Crystal  Space group  Functional  Result  observed
Cs2Pd2Au  R-3m  r2SCAN+rVV10  volume 40 A^3/atom  -
Ga2MgGeN4  I-42m  a search for surface states (r2SCAN)  calculated surface band gap 2.10 eV  -
Ag6Pt  R-3m  r²SCAN  ΔHf 0.0 eV per atom  -
PdGa3(NO2)4(NO3)16  C2  r2SCAN+rVV10  volume 12 A^3/atom  -
GaB15As8P8 (011) surface  C2  r²SCAN  surface energy γ 1.6 J m-2  -
Zn2Na2S3  P21/c  r²SCAN  volume 21 A^3/atom  -
LaCu5Sn  Pnma  r²SCAN  ρ_calc 8.48 g/cm³; energy above the lowest-energy combination of other phases 30 meV per atom; cohesive energy (E_coh) 4.07 eV per atom; electronic density of states at the Fermi level N(EF) 0.28 per eV per atom  -
Hg2GeTe4  I-4  evGW0 from r2SCAN  minimum vertical QP gap in eigenvalue-only self-consistent GW with fixed W (evGW0) 0.90 eV  band gap = 0.4 eV (polycrystal, Goldsmid-Sharp estimate from the measured Seebeck maximum)
Bi8Ga15AuP8  C2  r2SCAN+rVV10  shear modulus of elasticity 30 GPa; Young's modulus of elasticity 78 GPa  -
AlCo4Fe  P4/nmm  r²SCAN  ρ_calc 7.77 g/cm³; energy above the lowest-energy combination of other phases 21 meV per atom; cohesive energy (E_coh) 4.77 eV per atom; electronic density of states at the Fermi level N(EF) 0.60 per eV per atom  -
Hf4YN6  Cmcm  r²SCAN  elongation of the equilibrium morphology 1.11; Wulff shape flatness 1.039; largest {hkl} Wulff area fraction 40 %; Wulff-averaged surface energy 1.85 J m-2; E_f of a 5 nm nanoparticle -1.773 eV per atom  -
AlHg2CuTe4  I-42m  r2SCAN+rVV10  net magnetization 0.0 Bohr magnetons per atom  -